Computed values

At the PBEsol level, the (110) facet of double perovskite Ba2HoNbO6 (11.9-Å-thick slab) (remark: doubtful: the gap is so narrow that the bands may be crossed or inverted) shows a computed band gap of 0.1 eV.
According to PBEsol, the (110) facet of Pt3PdNi4 in P4mm, #99 (9.5-Å-thick slab) has a net magnetic moment of 0.5 μB/atom.
According to r²SCAN+SOC, Bi_Cu in Cu2SnTe3 in Cm, #8 (1 out of 10) (remark: doubtful: it includes the strain energy of another functional's geometry) has a substitution energy of 1.8 eV.
At the HSE12 level, the (100) facet of La2Ni2Sn in P4/mbm, #127 (11.2-Å-thick slab) (remark: doubtful: it includes the strain energy of another functional's geometry) shows a surface energy of 1.1 J/m2.
According to PBEsol, Ge_Al in Ga3AlP4 in I2_12_12_1, #24 (1 out of 4) has a substitution energy of 1.8 eV.
According to PBE0, RbKCl2 in Fm-3m, #225 has a computed widest gap near the Fermi level of 7.042 eV and a computed gap between filled and empty levels of 7.042 eV.
In the lab, TiGe2 (Fddd) shows a volume of 15.97 Å³/atom (diffraction). According to LDA, C54 TiGe2 has a volume of 15 Å³/atom.
At the HSEsol level, a (110) film of CdSnSb2 (about 14 Å thick, with P for the outermost Sb) shows an electron affinity of 4.3 eV.
At the PET-OMat-S (machine-learned potential) level, the (010) facet of La5PAs4 in Immm, #71 (9.1-Å-thick slab) shows a surface energy of 0.6 J/m2.
According to HSE06, Ti5Ru4Ga in P4/mmm, #123 (remark: doubtful) has a density of states within about 0.2 eV of the Fermi level of 0.340 states/eV per atom.
At the PBEsol level, Cs2PdTe2 in Immm, #71 (remark: without LO-TO splitting) shows a highest zone-center phonon frequency of 200 cm-1.
According to HSE06, In5Ga2P6As in P1 has a computed widest gap near the Fermi level of 1.499 eV and a computed gap between filled and empty levels of 1.499 eV.
According to r2SCAN, Zr2S3 in R-3, #148 has a density of states within about 0.2 eV of the Fermi level of 0.409 states/eV per atom.
According to HSEsol, a sheet of HfSn4S9Se in Cm (2 layers) has a mean electron effective mass of 0.76 m_e.
At the optB86b-vdW level, CrMnSe4 in P2/m, #10 shows a net magnetic moment of 0.9 μB/atom.
At the LDA level, the (110) surface of Ir2ZnAl in Fm-3m (8.5 Å film) shows a work function of 5.3 eV.
At the PET-MAD-S 1.6 (machine-learned potential) level, Sb3Te2 in C2/m (remark: doubtful) shows a volume of 32 Å³/atom.
According to PBE0-1/3, a neutral As interstitial in In4Al3AsSb6 in Cm (42-atom cell) has a computed widest gap near the Fermi level of 1.114 eV, a net spin moment of the cell of 1 μB and a largest spin moment on one atom of 0.141 μB.
At the r²SCAN+D3(BJ)-ATM level, the (001) surface of Sc2MoO6 in P42/mnm (13.9 Å film) shows an ionization energy of 4.6 eV.
According to PBEsol, the (010) facet of Pt5NiGeSi2 in Amm2, #38 (5.8-Å-thick slab) has a computed band gap of 0.0 eV.
At the MS2 level, neutral In_Tl in TlInSb4 in P6/mmm, #191 (36 atoms/cell) (remark: doubtful) shows a density of states within about 0.4 eV of the Fermi level of 0.463 states/eV per atom.
At the r2SCAN level, the (110) surface of Au5Ag4Zn4 in I4/m (14.2 Å film) shows a density of states within about 0.2 eV of the Fermi level of 0.293 states/eV per atom.
According to r2SCAN, Al2BNAsP in Cm has a volume of 15 Å³/atom.
According to vdW-DF2, the (001) facet of Ta2AlO6 in P4_2/mnm, #136 (17.9-Å-thick slab) has an electron affinity of 4.5 eV.
According to TM, the (010) surface of Hg2Zn2S3Se in Cm (10.0 Å film) (remark: doubtful: it includes the strain energy of another functional's geometry) has a surface energy of 0.3 J/m2.
At the r2SCAN level, neutral V_Cl in Rb2ThCl2I4 in C2/m, #12 (36 atoms/cell) shows a computed widest gap near the Fermi level of 3.336 eV and a computed gap between filled and empty levels of 0.329 eV.
According to DD-PBE0, Al substituting for Si in SiSTe in P-1 (1 in 12) has a computed widest gap near the Fermi level of 1.425 eV and a largest spin moment on one atom of 0.230 μB.
According to AM05, Au_Pd (next to 3 Al and 8 Mg) in Mg4Pd2GaAl in P-6m2, #187 (1 out of 8) (remark: doubtful: it includes the strain energy of another functional's geometry) has a substitution energy of 0.3 eV.
At the MACE-MPA-0 (machine-learned potential) level, Br_Te in TaMo3Se7Te in P3m1, #156 (1 out of 4) (remark: doubtful: it includes the strain energy of another functional's geometry) shows a substitution energy of 0.1 eV.
At the N12 level, Ba_La in LaNi2O4 in C2/c, #15 (1 out of 4) (remark: doubtful: it includes the strain energy of another functional's geometry) shows a substitution energy of 3.4 eV.
At the HSE06 level, Co_Cu (site 6 of 6) in Cu11Sb3 in Pm, #6 (1 out of 22) shows a density of states within about 0.4 eV of the Fermi level of 0.177 states/eV per atom, a spin polarisation near the Fermi level of -2.26 % and a largest spin moment on one atom of 1.966 μB.
According to PBEsol, a neutral Sn vacancy in Sr6Sn2O in P21/c (36-atom cell, from the pure elements) (remark: doubtful) has a formation energy of 3.3 eV.